Calculated properties

α-platinum(IV) oxide (#164)
functional: r²SCAN+D3(BJ)
mean atomic volume: 11.5 A^3/atom

SnZn2Cs4Si (#38)
functional: MS-B86bl
mean atomic volume: 43.7 A^3/atom

CuCNO (#186)
functional: r²SCAN+D3(BJ)
mean atomic volume: 11.9 A^3/atom

Al3BP3As (Pmm2), +1.5% biaxial strain in the (001) plane
functional: mBEEF
mean atomic volume: 18.8 A^3/atom

AuNaLi2O (#123)
functional: PBEsol+D3
mean atomic volume: 13.5 A^3/atom

CuAg2RbS2 (#139)
functional: DFT-r2SCAN
mean atomic volume: 24.2 A^3/atom

CuAuCdGeTe4 (I-4)
functional: SCAN+rVV10
mean atomic volume: 29.0 A^3/atom

Lu2CuAu (Fm-3m)
functional: DFT-HSE06
mean atomic volume: 21.0 A^3/atom

Cu3CaGe (#99)
functional: DFT-HSE06
mean atomic volume: 17.7 A^3/atom

Cu2GeS2Te (#8)
functional: r²SCAN+SOC
mean atomic volume: 20.9 A^3/atom

NbNaO2 (#194)
functional: DFT (LDA)
mean atomic volume: 10.6 A^3/atom
measured: volume = 11.01 Å³/atom (diffraction)

Cu2Mg2Ba (#69)
functional: DFT-HSE06
mean atomic volume: 24.5 A^3/atom

Nb5V3 (#123)
functional: r²SCAN+rVV10+SOC
mean atomic volume: 16.1 A^3/atom

InGaAl4P2As4 (Cm), +2% biaxial strain in the (100) plane
functional: DFT-r2SCAN
mean atomic volume: 23.5 A^3/atom

AlIn4AgSe8 (#111)
functional: DFT-PBEsol
mean atomic volume: 27.3 A^3/atom

N-phase sodium niobium oxide
functional: DFT-r2SCAN
mean atomic volume: 12.0 A^3/atom
measured: volume = 11.93 Å³/atom (84 K, diffraction)

YAgS2 (#141)
functional: PET-OMat-S (machine-learned potential)
mean atomic volume: 22.4 A^3/atom

Zn3AsCl3 (#6)
functional: WC
mean atomic volume: 25.1 A^3/atom

ordered HgSe0.5Te0.5 (#25)
functional: Stillinger-Weber (force field)
mean atomic volume: 30.8 A^3/atom

Ra2NaO6I (#225)
functional: PET-MAD-S 1.6 (machine-learned potential)
mean atomic volume: 15.3 A^3/atom

Ga2ZnBaGe (#119)
functional: DFT (LDA)
mean atomic volume: 21.0 A^3/atom

ZnPbSe2 (#122)
functional: DFT-PBEsol
mean atomic volume: 25.6 A^3/atom

Hg4CdSe2Te3 (#160)
functional: DFT-PBEsol
mean atomic volume: 32.1 A^3/atom

Re4S4Te3Se (R3m), +1% biaxial strain in the (0001) plane
functional: rev-vdW-DF2
mean atomic volume: 21.4 A^3/atom

ZrHfGe2O8 (#8)
functional: DFT-PBEsol
mean atomic volume: 12.3 A^3/atom

cinnabar-phase cadmium telluride
functional: PET-MAD-S 1.6+D3(BJ) (machine-learned potential)
mean atomic volume: 30.7 A^3/atom
measured: CdTe (F-43m): volume = 34.01 Å³/atom (diffraction)

PtMoTiHf (#139)
functional: rev-vdW-DF2
mean atomic volume: 16.8 A^3/atom

Sn7C (#25)
functional: DFT (LDA)
mean atomic volume: 27.6 A^3/atom

SrTiO3 (R-3), -1.5% biaxial strain in the (10-10) plane
functional: DFT-PBEsol
mean atomic volume: 12.8 A^3/atom
measured: unstrained SrTiO3 (Pm-3m): volume = 11.91 Å³/atom (diffraction)

CoAgTe4 (P2/m), at 0.5 GPa
functional: BEEF-vdW
mean atomic volume: 26.2 A^3/atom

Al2In2SbAs3 (#115), uniaxial strain ε = +0.75% along [001]
functional: r²SCAN+SOC
mean atomic volume: 27.0 A^3/atom

Zn2AgI5 (#1), at 3 gigapascals
functional: DFT-PBEsol
mean atomic volume: 30.0 A^3/atom